{"compound": "KLiTaNbO6", "space_group": "R3, No. 146", "method": "DFT (PBEsol)", "calculated direct gap Eg,dir [eV]": 2.565}
{"compound": "Na3SbS4", "space_group": "I-43m", "method": "MACE-MPA-0 (machine-learned potential)", "formation energy per atom [eV per atom]": -0.78}
{"compound": "SbBN2", "space_group": "P-6m2, No. 187", "method": "rev-vdW-DF2", "theoretical density [g/cm3]": 4.255, "average nearest-neighbor distance ⟨dNN⟩ [Å]": 1.925, "length of lattice vector a [Å]": 3.334, "lattice constant c [Å]": 6.511, "average Sb-site bond length (3 nearest neighbors) [Å]": 1.925}
{"compound": "CdAl2Se2Te2", "space_group": "C2, No. 5", "method": "DFT (PBEsol)", "lowest zone-center optical phonon frequency (negative if imaginary) [cm⁻¹]": 51.72}
{"compound": "AlBSb2", "space_group": "R3m, No. 160", "method": "DFT-LDA", "V/N [A^3/atom]": 22.8}
{"compound": "HfMoTe4", "system": "sheet, +0.8% biaxial strain in its plane", "method": "DFT (PBEsol)", "elastic strain energy [meV atom⁻¹]": 1.037, "average in-plane stress σ2D (+ tensile, − compressive) [N/m]": 0.641}
{"compound": "alpha-Bi2SeO5", "space_group": "Aem2", "system": "+1.5% uniaxial strain along [001]", "method": "PBE+D3(BJ)", "hole effective mass (harmonic mean over directions) [mₑ]": 1.730, "elastic strain energy [meV atom⁻¹]": 0.930, "uniaxial normal stress (compression negative) [GPa]": 1.385}
{"compound": "HfSiC2", "space_group": "R3m, No. 160", "method": "DFT (PBEsol)", "calculated band-gap energy [eV]": 0.85}
{"compound": "SiN2O7", "space_group": "P6_3/m, No. 176", "method": "MACE-MPA-0 (machine-learned potential)", "V/N [A^3/atom]": 10.2}
{"compound": "antiperovskite Co3SnC", "system": "-2.4% biaxial strain in the (001) plane", "method": "DFT-LDA", "density of electronic states g(E) within roughly 0.2 eV on either side of the Fermi level [states/eV per atom]": 0.988, "spin polarisation near the Fermi level [%]": 7.27, "max. atomic spin moment ms [μ_B]": 0.391}
{"compound": "GaAl3N4", "space_group": "P3m1", "system": "+1.6% uniaxial strain along [0001]", "method": "DFT-LDA", "V/N [A^3/atom]": 10.6}
{"compound": "SiO2", "space_group": "P6222", "system": "+3% biaxial strain in the (0001) plane", "experiment": "unstrained SiO2 (P6222): volume = 13.23 Å³/atom (diffraction)", "method": "PET-MAD-S 1.6 (machine-learned potential)", "V/N [A^3/atom]": 14.0}
{"compound": "AgSb2GaSe5", "space_group": "P3m1, No. 156", "method": "PBE+D3(BJ)", "formation energy per atom [eV per atom]": -0.28}
{"compound": "In2NiSn", "space_group": "Fm-3m, No. 225", "method": "MS2", "density of electronic states g(E) within roughly 0.2 eV on either side of the Fermi level [states/eV per atom]": 0.514, "average band velocity magnitude at EF [10⁵ m/s]": 5.636}
{"compound": "wurtzite indium monophosphide", "space_group": "P6_3mc, No. 186", "experiment": "InP (P63mc): electron mass = 0.078 m_e (nanostructure, along c, magneto-photoluminescence up to 29 T)", "method": "WC", "average electron effective mass [mₑ]": 0.03}
{"compound": "Ti5SiN8", "space_group": "F-43m", "system": "+1% biaxial strain in the (001) plane", "method": "DFT (PBE)", "average electron effective mass [mₑ]": 0.26}
{"compound": "HfTi2VS8", "space_group": "P2/m, No. 10", "method": "DFT (PBE)", "net magnetization [Bohr magnetons per atom]": 0.08}
{"compound": "CdPbS2", "space_group": "Pmmn, No. 59", "method": "DFT-LDA", "V/N [A^3/atom]": 22.3}
{"compound": "Tl2OsBr6", "space_group": "Fm-3m, No. 225", "method": "HSEsol", "net magnetization [Bohr magnetons per atom]": 0.22}
{"compound": "Cs2RbNiF5", "space_group": "P4/mbm", "method": "PBE+U", "length of lattice vector a [Å]": 7.859, "lattice constant c [Å]": 6.747}
{"compound": "ScAgC2", "space_group": "P4/nmm, No. 129", "system": "at 4 GPa", "method": "DFT (PBE)", "V/N [A^3/atom]": 12.6}
{"compound": "RuNiGe2", "space_group": "P4/mmm", "method": "DFT (PBE)", "density of electronic states g(E) within roughly 0.2 eV on either side of the Fermi level [states/eV per atom]": 0.547, "average band velocity magnitude at EF [10⁵ m/s]": 4.033}
{"compound": "TaTi3Si4", "space_group": "Pmmm, No. 47", "method": "DFT-LDA", "maximum distance from Ta to its first-shell neighbors [Å]": 2.855}
{"compound": "Ta2NbN3", "space_group": "P-62m, No. 189", "system": "+3% uniaxial strain along [0001]", "method": "r2SCAN meta-GGA", "V/N [A^3/atom]": 11.8}